DFT results

With vdW-DF, we obtain for an Y3Zn2Ga(11-20) slab (P-3m1) (slab thickness = 10.0 Å) an E_vac − E_F of 2.94 eV.

With r²SCAN, we obtain for a substitutional Ta impurity at the Ti site (next to 6 V) in Ti5V7 (P-3m1) (substituted fraction x = 1/15) a cell length a of 5.048 angstrom, a lattice parameter c of 8.179 angstrom, an average bond length at the dopant site (6 nearest neighbors) of 2.626 angstrom and a relative change in mean atomic volume of 0.202 %.

With HSE12, we obtain for CaPb2Te3 (Immm) a calculated energy band gap of 1.78 eV.

With r2SCAN+D3(BJ), we obtain for W3MoSe4Te4 (Pm) an E_form of -0.34 eV per atom.

Calculations on a ScRhAs(001) slab (Pnma) (slab thickness = 11.2 Å) with GGA-PBEsol yield a density of states N(E) averaged over approximately E_F ± 0.2 eV of 0.778 states/eV per atom.

With MS-B86bl, we obtain for a neutral Pb vacancy (site 1 of 2) in SrPb2Ti3O9 (Pm) (30-atom cell) (remark: doubtful) a calculated largest gap near E_F of 1.049 eV.

Calculations on the (100) surface of HfNiSi2 (P4/nmm) (11.0 Å film) with HSE yield an E_vac − E_F of 4.40 eV.

With HSE, we obtain for Mg6VZnO8 (P4/mmm) a calculated energy of the lowest unoccupied state relative to the highest occupied state of 1.699 eV and a largest atomic spin magnetic moment of 2.381 Bohr magnetons.

Calculations on a neutral Cl vacancy in NaGeCl3 (R3c) (30-atom cell) with GGA-PBEsol yield a cell spin magnetic moment of 1 Bohr magnetons and a largest atomic spin magnetic moment of 0.170 Bohr magnetons.

With r²SCAN, we obtain for a Co4Ni5(100) slab (I4/mmm) (slab thickness = 3.7 Å) a magnetic moment per atom of 1.34 Bohr magnetons per atom.

Calculations on HfRh6Al5 (Cmmm) with r²SCAN yield a density of states N(E) averaged over approximately E_F ± 0.4 eV of 0.387 states/eV per atom.

With HSE06+D3(BJ), we obtain for a sheet of Mo5Se9Te (Cm) (2 layers) a calculated smallest valence-to-conduction band gap at the same k-point of 1.658 eV. In the lab, MoSe1.8Te0.2 (alloy, P63/mmc) shows an optical gap of 1.49 eV (1 layer, photoluminescence peak).

Calculations on Cu substituting for Ni in delta-Al3Ni2 (P-3m1) (1 in 18) with PET-OMat-S (machine-learned potential) yield a substitution energy E_sub of 0.81 eV.

With r²SCAN, we obtain for Ba2Cu3NiP8 (P-4m2) a ρ_calc of 4.956 g/cm^3, an average nearest-neighbor distance ⟨d_NN⟩ of 2.397 angstrom, a cell length a of 6.576 angstrom, a lattice parameter c of 5.980 angstrom, an average distance between Ni and its 4 nearest neighbours of 2.212 angstrom and an average distance between Cu and its 4 nearest neighbours of 2.297 angstrom.

With HSE, we obtain for the (001) surface of Li3Ba2NbN4 (C2/c) (4.8 Å film) an electron affinity (EA) of 0.88 eV.

With r²SCAN, we obtain for the (010) surface of MgHgS2 (Pmc21) (21.0 Å film) an ionization potential of 6.47 eV.

Calculations on a substitutional La impurity at the Y site in Y2Rh3Ge (R-3m) (substituted fraction x = 1/8) with DFT-LDA yield a density of states N(E) averaged over approximately E_F ± 0.4 eV of 0.531 states/eV per atom.

With DSH, we obtain for Rb3Ag3As2 (R-3m) a calculated energy band gap of 2.26 eV.

With HISS+SOC, we obtain for a Cs2PbCl2Br2(001) slab (I4/mmm) (slab thickness = 8.9 Å) an ionization potential of 5.70 eV.

Calculations on a slab model of the (100) surface of ScZr2Co (thickness: approx. 9 Å, indexing: ordered cell) with HSE (remark: doubtful: a missing or small moment may come from starting with too little spin, or none) yield an E_vac − E_F of 3.51 eV.

Calculations on Tl2HgSe2 (Pbam) with N12 yield a VRH shear modulus G of 3.68 GPa, an E_Hill of 9.98 GPa, a ν (Hill average) of 0.356, an isotropic aggregate V_P of 1.443 km s⁻¹, a polycrystalline shear wave velocity of 0.681 km s⁻¹ and a Debye temperature derived from elastic moduli of 71.80 K.

Calculations on ordered Ba0.5Sr0.5LaVO4 (Amm2) with r²SCAN yield a ρ_calc of 6.272 g/cm^3, an average nearest-neighbor distance ⟨d_NN⟩ of 2.140 angstrom, a cell length a of 5.516 angstrom, a unit-cell edge length b of 5.497 angstrom, a lattice parameter c of 12.79 angstrom and an average distance between Sr and its 9 nearest neighbours of 2.684 angstrom.

Calculations on neutral Li at an interstitial site in Si7C5 (Pm) (24-atom host supercell) with r²SCAN yield a density of states N(E) averaged over approximately E_F ± 0.4 eV of 0.129 states/eV per atom.

Calculations on a substitutional Tl impurity at the In site in AgCuInGaSe4 (I-4) (substituted fraction x = 1/4) with r2SCAN+D3(BJ) yield a substitution energy E_sub of 1.09 eV.